DFT results

We ran HSE06+D3(BJ) on C5H5ClIAs (P21/m, no. 11) (3 GPa) and found that its calculated energy gap is 2.96 eV. We ran B3LYP on MgHCl (P63/mmc, no. 194) (+0.75% (11-20) biaxial strain) and found that its calculated energy gap is 4.66 eV. When AuNb (Pnma, no. 62) is calculated with HISS, the calculated energy gap is 0.00 eV. When ordered Mg0.2Cd0.4Zn0.4O (I-4m2, no. 119) (-0.8% (001) biaxial strain) is calculated with HSE06, the calculated energy gap is 1.91 eV. When BaF2 (Fm-3m) is measured, the band gap is 10.59 eV. We ran EV93 on BaF2 (barium difluoride) (P63/mmc, no. 194) and found that its calculated energy gap is 6.33 eV. We ran PBEsol+D3 on BiLa2As (P4/mmm, no. 123) and found that its calculated energy gap is 0.00 eV. We ran r²SCAN+rVV10 on LiCaCl3 (Cmc21) and found that its calculated energy gap is 6.05 eV. We ran HSE06 on RbAg2AuS2 (C2/c) and found that its calculated energy gap is 2.79 eV. When C23H12F3NO6Se4 (P-1) (on the lattice of C23H12F3NO6S4) is calculated with HSE06+D3(BJ), the calculated energy gap is 1.77 eV. When ordered MgGeSb1.5P0.5 (C2, no. 5) is calculated with PBEsol, the calculated energy gap is 0.51 eV. We ran v2-sregTM on Sn2Pt3NiLa4 (Cm, no. 8) (+2% (010) biaxial strain) and found that its calculated energy gap is 0.00 eV. We ran HSE06 on PbGe3S4 (Pmmm, no. 47) and found that its calculated energy gap is 0.00 eV. When CoY3Te (P21/m, no. 11) (strained +4.5% in shear between [010] and [100]) is calculated with HSE12s, the calculated energy gap is 0.00 eV. We ran HSE06 on NpSi (P21/m) (+4.5% biaxial strain in the (100) plane) and found that its calculated energy gap is 0.00 eV. When unstrained TaSe2 (P63/mmc) is measured, the band gap is 0 eV (a metal, no gap). When 2H-tantalum(IV) selenide (-3% strain along [11-20], no Poisson relaxation) is calculated with r²SCAN+D3(BJ), the calculated energy gap is 0.00 eV. We ran r²SCAN50 on SbSe2 (C2/m) (+1% biaxial strain in the (001) plane) and found that its calculated energy gap is 3.32 eV.